Calculated properties

Within r2SCAN, TaMoSi (P$\bar{6}$2m, hexagonal) is found to have a ρ(300 K) of 58.0 uOhm cm.
Within MACE-MPA-0 (machine-learned potential), MoSi2-type Au$_2$Al (+1% biaxial strain parallel to (001)) is found to have a lowest optical-branch frequency at the BZ center (negative for an imaginary mode) of 86.26 1/cm.
BeZn$_2$CdTe$_4$ (P$\bar{4}$2m, tetragonal) was studied in PET-OMat-S (machine-learned potential), where its bulk modulus B$_0$ equals 44 GPa.
Within OFR2, PtAg$_3$ (Pm$\bar{3}$m, cubic) (at a pressure of 2 GPa) is found to have a volume per atom of 16.0 Å³ per atom.
Within EAM (force field), 4H-silver (P6$_3$/mmc, hexagonal) (+2% biaxial strain parallel to (0001)) is found to have a lowest optical-branch frequency at the BZ center (negative for an imaginary mode) of 58.06 1/cm.
HgCd$_3$S$_2$Se$_2$ (Pmm2, orthorhombic) (in the HgMg$_3$S$_2$Se$_2$ lattice) was studied in evGW@r2SCAN, where its calculated bandgap equals 1.42 eV.
Within HSEsol, ZnLi3 (Pm-3m) is found to have a lowest optical-branch frequency at the BZ center (negative for an imaginary mode) of 182.2 1/cm.
Within HSEsol, CuAgGe4P6 (Cm) (remark: doubtful) is found to have a calculated bandgap of 0.29 eV.
Within PET-OMat-S (machine-learned potential), KTlS (P3m1, trigonal) is found to have a single-crystal elastic constant C44 of 5.33 GPa, a Poisson's ratio (Voigt–Reuss–Hill average) of 0.279, a polycrystalline longitudinal sound velocity of 2.106 km s⁻¹, a S-wave velocity of the polycrystalline material of 1.166 km s⁻¹ and a Debye temperature Θ$_D$ from the average sound velocity of 119.5 K.
InAl$_3$Ga$_2$N$_6$ (Cm, monoclinic) was studied in PBEsol, where its low-frequency dielectric constant equals 10.1.
Within SevenNet-l3i5 (machine-learned potential), VIr$_3$ (Pm$\bar{3}$m, cubic) (-1.5% [001] uniaxial strain) is found to have a volume per atom of 14.1 Å³ per atom. In the lab, unstrained VIr3 (Pm-3m) shows a volume of 13.85 Å³/atom (diffraction).
Within r2SCAN, K2HfCl2Br4 (C2/m) is found to have an average nearest-neighbor distance at the 11-coordinate K site of 3.647 Å.
WRh (Pmma, orthorhombic) was studied in WC, where its density of states within about 0.2 eV of the Fermi energy equals 0.741 states/eV per atom and its mean Fermi speed equals 4.998 10⁵ m/s.
NbAl (P$\bar{6}$m2, hexagonal) was studied in SG4, where its volume per atom equals 16.9 Å³ per atom.
CaZnSi (C2/m) was studied in PET-MAD-S 1.6 (machine-learned potential) (remark: without LO-TO splitting), where its maximum zone-center phonon frequency (no LO-TO splitting) equals 347 1/cm.
CaZn$_2$SiAs (I4mm, tetragonal) was studied in TM, where its formation energy equals -0.35 eV atom⁻¹.
NbP (R3m) was studied in PET-OMat-S (machine-learned potential), where its volume per atom equals 16.3 Å³ per atom.
Sr$_2$PtO$_4$ (Cmmm, orthorhombic) was studied in r2SCAN+D3(BJ)-ATM, where its electron band mass equals 1.61 m₀.
BaScAgTe2Se (Cmcm) was studied in vdW-DF-cx (remark: doubtful: it includes the strain energy of another functional's geometry), where its BaScAgSe$_3$–BaScAgTe$_3$ mixing energy (Cmcm endmembers as reference) equals 0.360 meV/atom.
TaV$_2$Pd$_2$ (Fmmm, orthorhombic) was studied in PET-MAD-S 1.6 (machine-learned potential), where its max. Γ phonon freq. (computed cell) equals 253.6 1/cm and its Ta$_3$Pd$_2$–V$_3$Pd$_2$ mixing energy (I4/mmm endmembers as reference) equals 53.99 meV/atom.
Within PBEsol, MgCdHg$_3$Te$_5$ (R3m, rhombohedral) is found to have a single-crystal elastic constant C44 of 11.33 GPa, a Poisson's ratio (Voigt–Reuss–Hill average) of 0.352, a polycrystalline longitudinal sound velocity of 2.947 km s⁻¹, a S-wave velocity of the polycrystalline material of 1.408 km s⁻¹ and a Debye temperature Θ$_D$ from the average sound velocity of 145.2 K.
Ca$_2$Ir$_2$GaSi (P4mm, tetragonal) was studied in PBEsol, where its volume per atom equals 19.9 Å³ per atom.
Cu$_4$SnPbS$_6$ (Cm, monoclinic) was studied in r2SCAN+rVV10, where its density of states within about 0.4 eV of the Fermi energy equals 0.392 states/eV per atom.
Within HSE06, BaSrCdBr$_6$ (Imm2, orthorhombic) is found to have a calculated bandgap of 3.14 eV.
Within optPBE-vdW, CoPt$_2$Ni (C2/m, monoclinic) is found to have a density of states within about 0.4 eV of the Fermi energy of 1.385 states/eV per atom, an electron spin polarization in an energy window around E$_F$ of -58.33 % and a maximum local spin moment of 1.921 μB.
Within PBEsol, MgZnSeTe (R3m) is found to have a hole eff. mass (directional harmonic avg.) of 0.249 m₀, a shear modulus (VRH average) of 18.16 GPa, a VRH Young's modulus of 48.41 GPa, a single-crystal elastic constant C11 of 80.72 GPa and a single-crystal elastic constant C12 of 36.74 GPa.
LiAgPb$_2$Cl$_6$ (R3, rhombohedral) was studied in r2SCAN (remark: without LO-TO splitting), where its maximum zone-center phonon frequency (no LO-TO splitting) equals 226 1/cm.
Within B1WC, Rb$_2$AgInF$_6$ (Fm$\bar{3}$m, cubic) is found to have a lowest optical-branch frequency at the BZ center (negative for an imaginary mode) of -69.25 1/cm.
Ge$_3$C (R$\bar{3}$m, rhombohedral) was studied in r2SCAN, where its formation energy equals 0.54 eV atom⁻¹.
Within r2SCAN, ScTiAg (P4/nmm, tetragonal) is found to have a ρ(300 K) of 47.7 uOhm cm.
CaZnSSe (P-4m2) was studied in HSE06, where its calculated bandgap equals 2.75 eV.
Within r2SCAN, Ag$_2$AlBSe$_4$ (I$\bar{4}$, tetragonal) is found to have a theoretical density of 5.418 g/cm³, a mean NN distance of 2.265 Å, a lattice constant a of 5.865 Å, a unit-cell parameter c of 10.15 Å, an average bond length from Al to its 4 closest atoms of 2.403 Å and an average bond length from B to its 4 closest atoms of 2.080 Å.